DFT results

DFT-HSE06 run on UReB3 (space group P63/mmc), +2.4% uniaxial strain along [11-20], other dimensions held (remark: doubtful: the average over energy may be far from the value at the Fermi level itself, and can even change the other way) finished: mean density of states in a window of roughly ±0.2 eV centred on EF = 0.286 states/eV per atom
DFT-HSE06 run on tetragonal CoB (space group I4_1/amd, tetragonal) finished: incompressibility = 332 GPa
GW (G0W0@HSE06) run on tetragonal ordered Hf0.75Zr0.25O2 (space group P-42m, tetragonal) finished: calculated Eg = 6.54 eV
DFT-PBEsol run on L10 CoPt (space group P4/mmm) finished: magnetic moment per atom = 1.10 μB/atom [experiment: net moment = 1.2 μB/atom]
r2SCAN+D3(BJ) run on C10H16N2O3Te4 (space group C2/c) (remark: without LO-TO splitting) finished: highest optical phonon frequency at Γ = 3298 cm-1
DFT-PBEsol run on tetragonal CaYSe2 (space group P4/mmm, tetragonal) finished: polycrystalline P-wave velocity = 5.032 km/s, transverse acoustic velocity vT in polycrystalline form = 2.917 km/s, Debye temperature ΘD from the average sound velocity = 335.1 K
DFT-r2SCAN run on orthorhombic NbRu2CoAl2 (space group Pmma, orthorhombic) finished: mean density of states in a window of roughly ±0.4 eV centred on EF = 0.303 states/eV per atom, electron spin polarization in an energy window around EF = 5.08 %, maximum site-projected spin moment = 0.450 μB
DFT-HSE06 run on rhombohedral BaLaNO (space group R3m, rhombohedral), biaxially strained by -1.6% in the (0001) plane finished: calculated Eg = 1.82 eV
DFT-HSE06 run on monoclinic YCuSnS3 (space group P2_1/m, monoclinic) finished: lattice constant a = 4.022 Å, lattice parameter b = 10.25 Å, c lattice constant = 6.705 Å, calculated density = 4.597 g/cm³, average nearest-neighbour interatomic distance = 2.465 Å, β angle of the conventional unit cell = 106.2 degrees
DFT-PBEsol run on hexagonal MgS (space group P6_3mc, hexagonal) finished: harmonic mean of the directional hole effective masses = 0.745 m₀
MACE-MPA-0 (machine-learned potential) run on Cu4Al3Sn3 (space group P3m1) finished: incompressibility = 74 GPa
DFT-PBEsol run on trigonal Cu5Co7 (space group P3m1, trigonal) finished: mean density of states in a window of roughly ±0.4 eV centred on EF = 0.872 states/eV per atom, electron spin polarization in an energy window around EF = -49.43 %, maximum site-projected spin moment = 1.563 μB
MS-PBEl run on rhombohedral BiGaTe3 (space group R3m, rhombohedral) finished: calculated Eg = 0.00 eV
DFT (LDA) run on W2ReS3Se3 (space group Cm) (remark: doubtful: it includes the strain energy of another functional's geometry) finished: enthalpy of formation = -0.63 eV per atom
PET-OMat-S (machine-learned potential) run on Sr3SnSe (space group Pm-3m) finished: G_VRH = 14.57 GPa, Young's modulus E in the Hill approximation = 36.83 GPa, C11 = 67.40 GPa, C12 = 5.26 GPa, C44 = 8.30 GPa, ν_VRH = 0.264
DFT-HSE06 run on alpha-PbO2-type GeO2 finished: lattice constant a = 4.307 Å, lattice parameter b = 5.316 Å, c lattice constant = 4.761 Å, calculated density = 6.375 g/cm³, average nearest-neighbour interatomic distance = 1.862 Å, shortest bond length from Ge to its first coordination sphere = 1.862 Å [experiment: GeO2 (α, tetragonal, P42/mnm): density = 6.239 g/cm³ (293 K)]